Formula, Symmetry, Case, Functional, Remark, Theoretical Eg [eV], expt.
MoSSe, P-6m2, -, GW (G0W0 from PBE), -, 1.0, "MoSSe (P3m1): optical gap 1.68 eV (film, 1 layer, photoluminescence)"
Li2BiPF12, P-1, on the lattice of Li2BiAsF12, PW91, -, 2.4, -
ordered Sn0.5Ge0.5C7, P-4m2, at 4 gigapascals, PBE+D3, -, 1.7, -
ScCuS2, P3m1, at 6 gigapascals, GW (G0W0 from LDA), -, 1.8, ScCuS2 (P3m1) at ambient pressure: band gap 1.8 eV (optical absorption)
WSiC2, P63mc, -3% biaxial strain in the (0001) plane, GGA-PBEsol, -, 0.0, -
FeNiB2, Imma, under biaxial strain of +4.5% in the (001) plane, GGA-PBE, -, 0.0, -
rock-salt AgCl, Fm-3m, -1% biaxial strain in the (001) plane, GFN1-xTB (tight binding), -, 1.8, "unstrained AgCl (Fm-3m): band gap 3.25 eV (0 K, indirect)"
ordered Sc0.5Ga0.5N, R-3m, -, GGA-PBE, -, 1.5, -
Sc4CuAgAl2, P4/mmm, under biaxial strain of -1% in the (001) plane, DFT-LDA, -, 0.0, -
Sr2ZrSnO6, P4/mmm, -, r²SCAN, -, 3.4, -
SrCaHfAlO6, F-43m, under biaxial strain of -4.5% in the (001) plane, GGA-PBE, -, 0.0, -
Sc4Mn7Al, P-3m1, "-3% uniaxial strain along [11-20], other dimensions held", DFT-LDA, -, 0.0, -
Sr2TiZrO6, P4/mmm, at the lattice parameters of Sr2TiRuO6, HSE03, -, 3.7, -
TiMoS4, P-6m2, -0.5% [1-100] uniaxial strain, rSCAN, -, 0.0, -
ordered Ge0.25Si0.75C, Cm, under biaxial strain of -1% in the (001) plane, GGA-PBE, -, 0.0, -
ordered Sn0.5Si0.5Se2, C2, "-4.5% (010) biaxial strain, out-of-plane dimension fixed", HSE06@PBE, -, 1.6, -
LaLuAl2O6, R32, -, PBE0, -, 7.5, -
WSSe, Pm, under biaxial strain of -3.6% in the (001) plane, GW (G0W0 from PBE), -, 1.3, "WSSe (P3m1): optical gap 1.89 eV (film, 1 layer, 4 K, reflectance contrast and photoluminescence)"
W2MoVS8, Pmm2, -, r²SCAN, -, 0.0, -
molybdenum diselenide, -, "free-standing 2D crystal, at the lattice parameters of NbSe2", rev-vdW-DF2, -, 0.9, -
In4AlP2Sb3, Imm2, "+1% biaxial strain in the (001) plane, other dimensions held", GGA-PBEsol, -, 0.0, -
yttrium niobate, Cmmm, at 7.5 gigapascals, GW (G0W0 from PBE), -, 3.6, YNbO4 (C2/c) at ambient pressure: band gap 4.4 eV (transmittance)
ZnBi2Te4, R-3m, -, DFT-LDA, -, 0.0, -
LiLaMo2O8, I-4, at 8 GPa, HSE06@PBE, -, 5.2, -
molybdenum ditelluride, -, free-standing 2D crystal, GGA-PBEsol, -, 1.2, -
SnZn2SeTe2, P-3m1, -, TPSS, -, 0.0, -
KBiZr2O6, C2/m, "+1.5% biaxial strain in the (010) plane, other dimensions held", DFT-LDA, -, 2.8, -
GeSb2SeTe3, -, "sheet, +3% biaxial strain in its plane", r²SCAN, doubtful: the gap is so narrow that the bands may be crossed or inverted, 0.1, -
C3Si5, P3m1, -, SCAN, -, 0.0, -
SrEu3O4, Pm-3m, at the lattice parameters of BaEu3O4, GGA-PBEsol, -, 0.0, -
HfF2I2, P2/m, at the lattice parameters of HfF2Br2, HSE06@PBE, -, 2.6, -
YInAl2O6, R32, at the lattice parameters of LaYAl2O6, GGA-PBE, -, 2.0, -